| Crystal | Symmetry | Case | observed | Method | Remark | Volume [Å^3/atom] |
|---|---|---|---|---|---|---|
| ordered Rb0.25K1.75O | Imm2, #44 | - | - | MACE-MPA-0 (machine-learned potential) | - | 27.4 |
| Sr4PBiS | I4mm, #107 | - | - | PET-OMAD-S+D3(BJ) (machine-learned potential) | - | 32.7 |
| Ni3PtCo2 | P3m1, #156 | -1.2% isotropic strain within the (0001) plane | - | EAM (force field) | - | 11.5 |
| CoV11 | Immm, #71 | ε_[001] = -1.2%, uniaxial | - | MEAM (force field) | - | 13.4 |
| PtNi | P2/m, #10 | ε_[001] = +2%, uniaxial | - | MACE-MPA-0 (machine-learned potential) | - | 13.6 |
| CaPd4O8 | R-3m | - | - | LDA | - | 13.4 |
| Rb2NbBr2I4 | C2/m | +1% uniaxial strain along [100] | - | vdW-DF-cx | - | 36.9 |
| MnZrO4 | P21/c, #14 | - | - | PET-OMat-S (machine-learned potential) | - | 11.4 |
| orthorhombic potassium metaniobate | - | under 5 GPa pressure | KNbO3 (Amm2) at ambient pressure: volume = 12.94 Å³/atom (diffraction) | AM05 | - | 12.5 |
| C14H10Br2 | P21/c, #14 | under 1.5 GPa pressure | C14H10Br2 (P21/c) at ambient pressure: volume = 11.83 Å³/atom (293 K, diffraction) | HSE06+D3 | - | 10.4 |
| Rh2CrGe | I4/mmm, #139 | - | - | PBEsol | - | 13.3 |
| ScInAl2N4 | P3m1 | -3% uniaxial strain along [0001] | - | PBEsol | - | 12.5 |
| PbSn4Te5 | I4/mmm, #139 | - | - | PET-OMat-S (machine-learned potential) | - | 33.4 |
| CuCoNb2 | I4/mmm, #139 | ε_[110] = -1.5%, uniaxial | - | r2SCAN | - | 14.3 |
| CaSr2Br6 | C2/m, #12 | ε_[001] = -0.75%, uniaxial | - | rev-vdW-DF2 | - | 33.8 |
| C15H10O2 | P-1, #2 | under 4.5 GPa pressure | C15H10O2 (P-1) at ambient pressure: volume = 9.78 Å³/atom (296 K, diffraction) | rVV10 | - | 7.8 |
| Fe6GaSi | R-3m | - | - | r2SCAN | - | 11.6 |
| La2MgSiO6 | R-3, #148 | - | - | HSE06 | - | 11.0 |
| WHfCSi | R3m, #160 | - | - | MACE-MPA-0 (machine-learned potential) | - | 14.0 |
| WSSe | P3m1, #156 | P3m1 ordering, 13% unlike pairs | - | r2SCAN+D3(BJ) | - | 19.2 |
| TeAsI | P3m1, #156 | - | - | PET-MAD-S 1.6+D3(BJ) (machine-learned potential) | - | 32.0 |
| ZrSn | Cmcm | - | - | HISS | - | 22.6 |
| RhRuZrMg | P-43m, #215 | - | - | PBEsol | - | 15.9 |
| GaPtMo | Cmmm, #65 | - | - | HSE06 | doubtful: it relaxed to a cell whose proportions differ from the given one's by over 8% | 15.1 |
| NiAs-type niobium(II) sulfide | - | ε_[11-20] = -0.75%, uniaxial | unstrained NbS (P63/mmc): volume = 15.42 Å³/atom (diffraction) | r2SCAN | - | 15.6 |
| AlTi2C MAX phase | P63/mmc, #194 | +3% isotropic strain within the (10-10) plane | - | HSE03 | - | 14.4 |
| AlCa2O4 | I4/mmm, #139 | - | - | SevenNet-l3i5 (machine-learned potential) | - | 11.8 |
| SnO | Pca21 | - | SnO (P4/nmm): volume = 17.48 Å³/atom (diffraction) | r2SCAN+rVV10 | - | 19.0 |
| ZnCdPb2Se4 | Pm, #6 | under 0.5 GPa pressure | - | HSE06 | - | 31.4 |
| V2MgO4 | R3m, #160 | - | V2MgO4 (Fd-3m): volume = 10.66 Å³/atom (diffraction) | PBEsol | not the ground state; doubtful | 10.3 |
| CoFeMn2 | Amm2, #38 | -0.5% isotropic strain within the (001) plane | - | PBEsol | - | 10.0 |
| MnTiSb2 | P-3m1 | - | - | PBEsol | - | 20.0 |